| compound | symmetry | case | method | remark | result | observed |
|---|---|---|---|---|---|---|
| monoclinic ZrO2 | P2_1/c, No. 14 | bands: hse06, direction: fastest, kelvin: 600, field: 100, length: 50, alpha: 0.07 | ensemble Monte Carlo (on r2SCAN's valleys corrected by HSE06, with an input set by hand) | with an input chosen by hand, still rising where the simulation ends | electron vd,max (600 K) 0.993 10⁷ cm/s | - |
| UPd6Cu | P4/mmm, No. 123 | - | r2SCAN, with independent particles | - | imaginary part of the film's refractive index at 193 nm 2.04; refractive index n of the film at 193 nm 1.22 | - |
| Cu2ZnSiSe2S2 | C2, No. 5 | - | r2SCAN+rVV10 | without LO-TO splitting | highest-frequency Γ mode without LO–TO splitting 465 cm-1 | - |
| Ba4Zr3TiO12 | P4/mmm, No. 123 | - | r2SCAN with independent particles and HSE06's gap, where absorption reaches 1 per μm | by direct transitions alone, 0.19 eV above the indirect gap | optical absorption edge taken at α = 1 μm⁻¹ 3.57 eV | - |
| PbAl4O8 | C2/m, No. 12 | (001) surface | DFT-r2SCAN | - | surface energy per unit area 1.23 J/m2 | - |
| Mg3ZnO4 | Pmn21 | (100) surface | r2SCAN+rVV10 | - | surface energy per unit area 1.60 J/m2 | - |
| AgGa2AsSe2 | I-4m2, No. 119 | - | DFT-r2SCAN | - | bulk modulus B 61 GPa | - |
| GaCrO3 | C2/m, No. 12 | (100) surface | DFT-r2SCAN | - | E_vac − E_VBM 5.37 eV | - |
| RbNaO | P4/nmm, No. 129 | - | G0W0 with spin-orbit coupling | - | calculated bandgap energy 4.44 eV | - |
| MgVO3 | Cmcm, No. 63 | - | DFT-r2SCAN | - | volume per atom 13.9 Å3/atom | MgVO3 (Cmmm): volume = 13.88 Å³/atom (diffraction) |
| Ca2Pt3O8 | R-3m | - | DFT-HSE06 | - | calculated bandgap energy 2.92 eV | - |
| BaAuSn3 | I4mm, No. 107 | - | DFT-r2SCAN | - | G-modulus 22 GPa; Young modulus 59 GPa | - |